Simulation summary

compound	space group	case	observed	theory	remark	result
IrVSr2O6	C2/m, #12	-	-	PBE+U	-	magnetic moment 0.00 μ_B/atom
TiSnSr2O6	I4/m, #87	-	-	GGA-PBEsol	without LO-TO splitting	highest-frequency Γ mode without LO–TO splitting 784 cm^-1
ordered WS0.75Se1.25	Cm, #8	ordering with Cm symmetry, 45% of pairs unlike	-	PBE0@PBE	-	theoretical bandgap 2.04 eV
NiCuCo2	Cmmm, #65	-	-	MACE-MPA-0 (machine-learned potential)	without LO-TO splitting	highest-frequency Γ mode without LO–TO splitting 273 cm^-1
AlZnCuMn	P4mm, #99	[100], [001] shear strain component = +1.12%	-	GGA-PBE	-	electronic density of states near the Fermi level (within about 0.4 eV) 0.455 states/eV per atom; spin polarization around the Fermi energy -20.70 %; maximum local spin moment 2.818 Bohr magnetons; strain energy 0.500 meV/atom; τ 1.075 GPa
SnRb4O4	P-1, #2	-	-	SCAN	-	conduction-band effective mass 0.42 m0
KAlF4	I-4m2	-	-	PBE+SOC	-	theoretical minimum direct band gap 6.364 eV
NbWS4	Cm	-	-	DFT-LDA	-	electronic density of states near the Fermi level (within about 0.2 eV) 0.457 states/eV per atom
α-LiAlO2	R-3m	-0.5% biaxial strain in the (11-20) plane	-	PET-MAD-S 1.6 (machine-learned potential)	-	strain energy 0.450 meV/atom; average in-plane normal stress (+ tensile, − compressive) -1.846 GPa
GaBAs2	R3m, #160	-	-	CHGNet 0.3.0 (machine-learned potential)	doubtful: it relaxed to a cell whose proportions differ from the given one's by over 8%; without LO-TO splitting	highest-frequency Γ mode without LO–TO splitting 496 cm^-1
SnMgAu2Y2	P3m1, #156	-	-	GGA-PBE	-	ΔEf -0.69 eV atom⁻¹
CrZrMoN3	P3m1, #156	-	-	AM05	not the ground state	magnetic moment 0.00 μ_B/atom
Co8SiGe3	Imm2	at 16 GPa	-	DFT-LDA	-	volume per atom 10.1 Å3/atom
brownmillerite-type In2Sr2O5	-	-	volume = 15.46 Å³/atom (diffraction)	MACE-MPA-0+D3(BJ) (machine-learned potential)	-	volume per atom 15.8 Å3/atom
ordered Sc0.5In0.5N	R-3m, #166	-	-	r2SCAN meta-GGA	doubtful: it includes the strain energy of another functional's geometry	ΔEf -1.02 eV atom⁻¹
AlGaInP3	P3m1, #156	-	-	PET-OMat-S (machine-learned potential)	-	volume per atom 22.6 Å3/atom
CdBa3P2O	P4/mmm, #123	-	-	GGA-PBE	-	theoretical minimum direct band gap 0.641 eV
ordered Al0.5In0.5N	P-4m2, #115	-	Al0.5In0.5N (alloy, wurtzite, P63mc): optical gap = 2.56 eV (film, sputtered on sapphire, degenerate n-type 10^20-10^21 cm-3, Burstein-Moss shifted)	PW91	-	theoretical bandgap 1.03 eV
ZnCd2MgS4	P3m1, #156	ε = +2% along [1-100], all other strain components zero	-	GGA-PBEsol	-	harmonic mean of the directional hole effective masses 0.443 m0; strain energy 2.126 meV/atom; σ_uniaxial (tensile > 0) 1.730 GPa
PtAuGe2	Pnnm	-	-	GGA-PBE	-	theoretical bandgap 0.00 eV
CuSnO2	-	sheet, -1% uniaxial strain along a shortest lattice vector	-	GGA-PBEsol	-	mean NN distance 1.991 Å; thickness t measured between outermost atomic centres 1.530 Å; shortest O–neighbor distance in the first coordination shell 1.904 Å; largest O–ligand distance in the first coordination shell 1.928 Å
NaCl-type YS	-	-	volume = 20.65 Å³/atom (diffraction)	PET-OMAD-S (machine-learned potential)	-	volume per atom 20.3 Å3/atom
AlIrRuTi	P4mm, #99	+3% [001] uniaxial strain	-	GGA-PBEsol	-	unit-cell parameter a 3.020 Å; c-axis lattice parameter 6.157 Å; mass density 10.89 g/cm³; mean NN distance 2.612 Å; shortest Ir–neighbor distance in the first coordination shell 2.645 Å; largest Ir–ligand distance in the first coordination shell 3.081 Å
Al4Te2SeS	P3m1	-	-	PBE+D3(BJ)	-	minimum optical phonon frequency ω_min at the Γ point (imaginary modes negative) 22.84 cm^-1